First-principles data

crystal	space group	system	theory	result	experimental value
Ba2SrBN3	P4/mmm	-	r2SCAN+rVV10	ρ 5.04 g/cm3; formation energy ΔEcp relative to the most competing phases 5 meV atom⁻¹; cohesive energy 4.96 eV/atom	-
RbInO2	R-3m	-	r2SCAN+rVV10	magnetization M 0.0 μB per atom	-
BaMn2CmO6	P4/mmm	-	r2SCAN	cell volume per atom 12 Å³/atom	-
ordered Zr1.5Ti0.5Ni	Fmm2	-	PBE	cell volume per atom 18 Å³/atom	-
TlRhSnBr6	P1	-	HSE06	calculated band-gap energy 2.4 eV	-
Pb2MoO5	C2/m	compare: mixture	PBE	volume per atom (PBE) 18.64 Å³/atom; formation energy (DFT-PBE) -1.673 eV/atom	volume 17.19 Å³/atom (293 K, diffraction), formation enthalpy -1274 kJ/mol (298.15 K, solution calorimetry)
ordered CuGa0.5Al0.5Se2	I-4	-	DD-r2SCANH with spin-orbit coupling	calculated band-gap energy 1.8 eV	CuGa0.5Al0.5Se2 (alloy): band gap 2.21 eV (single crystal, 10 K, from A exciton series, wavelength-modulated reflectivity)
bismuth oxyselenide (Bi2O2Se)	C2/m	-	HSE06+D3	calculated band-gap energy 1.5 eV	-
GdNiPtZn3	R3m	-	r2SCAN+rVV10	magnetization M 0.0 μB per atom	-
La2CrRhO6	I4/m	-	PBE	ρ 7.19 g/cm3; formation energy ΔEcp relative to the most competing phases 156 meV atom⁻¹; cohesive energy 6.10 eV/atom; DOS(EF) 0.03 per eV per atom	-
CrIrPt2	P4/mmm	-	r2SCAN	formation energy per atom -0.2 eV/atom	-
NbIrSi	F-43m	-	r2SCAN+rVV10	magnetization M 0.0 μB per atom	-
Ba3Sc4O9	R-3m	-	r2SCAN	ρ 5.31 g/cm3; formation energy ΔEcp relative to the most competing phases -14 meV atom⁻¹; cohesive energy 6.50 eV/atom	-
anhydrous cadmium sulfate (CdSO4)	I4_1/amd	-	r2SCAN	magnetization M 0.0 μB per atom	-
CaZnAl	P-6m2	-	r2SCAN	formation energy per atom -0.3 eV/atom	-
H3PO2	P2_1	-	r2SCAN+D4	ρ 1.89 g/cm3; formation energy ΔEcp relative to the most competing phases 41 meV atom⁻¹	H3PO2 (phase not stated): density 1.493 g/cm³ (292 K)